{"formula": "zirconium nitride ZrN", "sg": "P6_3/mmc, no. 194", "case": "(10-10) facet, 8.2 Å thick layer", "xc": "DFT (LDA)", "density of electronic states g(E) within roughly 0.2 eV on either side of the Fermi level [states/eV per atom]": 0.387}
{"formula": "indium telluride InTe", "sg": "R3m, no. 160", "case": "two-dimensional (2D) nanosheet, 2L", "xc": "DFT (LDA)", "calculated lowest direct band-gap energy E_dir [eV]": 0.957, "experiment": "InTe (P63/mmc): band gap 1.8 eV (film, 2 layers, scanning tunnelling spectroscopy)"}
{"formula": "TaWN2", "sg": "P3m1", "case": "(11-20) surface, 7.5 Å film", "xc": "DFT (LDA)", "density of electronic states g(E) within roughly 0.2 eV on either side of the Fermi level [states/eV per atom]": 0.474}
{"formula": "Si2CGe", "sg": "P3m1, no. 156", "case": "(11-20) facet, 8.5 Å thick layer", "xc": "WC", "work function [eV]": 4.31}
{"formula": "HfSSe", "sg": "P21/m", "xc": "HSEsol", "calculated lowest direct band-gap energy E_dir [eV]": 1.342}
{"formula": "Ge4SiC3", "sg": "P3m1, no. 156", "case": "(11-20) facet, 6.7 Å thick layer", "xc": "PW91", "work function [eV]": 4.54}
{"formula": "barium titanium manganese oxide Ba2TiMnO6", "sg": "Fm-3m, no. 225", "case": "barium-site sodium, substituted fraction x = 1/8", "xc": "DFT-PBEsol", "remark": "not the ground state", "total spin magnetic moment of the cell [Bohr magnetons]": 11, "largest local spin magnetic moment μ_spin [Bohr magnetons]": 2.394}
{"formula": "ordered Sn0.5Ge0.25Si0.25", "sg": "P3m1, no. 156", "case": "neutral antisite germanium on the silicon sublattice (next to 1 Ge and 3 Sn), 32-site supercell", "xc": "DFT-r2SCAN", "density of electronic states g(E) within roughly 0.4 eV on either side of the Fermi level [states/eV per atom]": 0.106}
{"formula": "La-Y compound LaY", "sg": "P3m1, no. 156", "xc": "rSCAN", "density of electronic states g(E) within roughly 0.4 eV on either side of the Fermi level [states/eV per atom]": 1.474}
{"formula": "ScInN2", "sg": "Pmmn", "xc": "DFT-PBE", "calculated Eg [eV]": 1.81}
{"formula": "chalcopyrite ZnGeP2", "sg": "I-42d", "case": "(110) surface, 5.8 Å film", "xc": "DFT-PBE", "E_vac − E_VBM [eV]": 5.41}
{"formula": "Zn2SO", "sg": "P-4m2, no. 115", "xc": "SevenNet-0 (machine-learned potential)", "Voigt–Reuss–Hill shear modulus [GPa]": 30.85, "VRH Young's modulus [GPa]": 82.39, "ΔH_mix relative to ZnO (F-43m) and ZnS (F-43m) [meV/atom]": 98.78, "ν (Hill average)": 0.335, "longitudinal wave speed cL in a polycrystal [km s⁻¹]": 5.167, "speed of sound (shear waves, polycrystal) [km s⁻¹]": 2.572}
{"formula": "SrLi4CTe", "sg": "R3m, no. 160", "case": "(11-20) facet, 4.3 Å thick layer", "xc": "PET-OMAD-S (machine-learned potential)", "remark": "doubtful: the cells may differ in a second way, such as a distortion that only some of them made, so their differences needn't come from the stated change", "surface energy γ [J/m2]": 0.35}
{"formula": "rock-salt TiN", "case": "nitrogen-site chlorine, substituted fraction x = 1/16", "xc": "DFT-PBE", "density of electronic states g(E) within roughly 0.4 eV on either side of the Fermi level [states/eV per atom]": 0.425}
{"formula": "hexagonal diamond Sn", "sg": "P6_3/mmc, no. 194", "case": "(0001) facet, 7.6 Å film with H-terminated surfaces", "xc": "PET-OMAD-S (machine-learned potential)", "γ (relative to bulk and molecular H2) [J/m2]": 0.408}
{"formula": "tantalum tungsten carbide Ta4WC5", "sg": "Immm, no. 71", "xc": "DFT-PBEsol", "density of electronic states g(E) within roughly 0.4 eV on either side of the Fermi level [states/eV per atom]": 0.355}